Calculated properties

| Formula | Space group | Functional | Remark | V/N [Å³ per atom] | measured |
|---|---|---|---|---|---|
| hafnium nickel germanide HfNiGe2 | Pmn21, No. 31 | r2SCAN | - | 16 | - |
| Ta7Ir6 | R-3m | PET-OMat-S (machine-learned potential) | - | 17 | - |
| W-Ta-Mo-Ru compound WTaMoRu5 | Cm, No. 8 | HSE06 | - | 14 | - |
| Al3B5N5P3 | Cm | PET-MAD-S 1.6+D3(BJ) (machine-learned potential) | - | 11 | - |
| ordered Al0.625In0.125Ga0.25P0.25As0.75 | Cm, No. 8 | PET-MAD-S 1.6+D3(BJ) (machine-learned potential) | - | 23 | - |
| La2GeI2 | R-3m, No. 166 | PBEsol+D3(BJ) | - | 34 | volume 37.51 Å³/atom (diffraction) |
| Sc4AlSeS2 | P2/m | HSE06 | - | 19 | - |
| Mn-Zn compound Mn2Zn5 | C2/c, No. 15 | r2SCAN | not the ground state | 14 | - |
| In3Bi3SeS7 | Cm, No. 8 | PET-OMAD-S (machine-learned potential) | - | 27 | - |
| ordered Cd0.4Hg0.6Se0.4S0.6 | Cm, No. 8 | mBEEF | - | 27 | - |
| Mg-Rh compound Mg2Rh | Cmcm, No. 63 | PET-OMAD-S (machine-learned potential) | - | 16 | - |
| Ce-Sn compound CeSn | P63/mmc, No. 194 | PBEsol | - | 32 | - |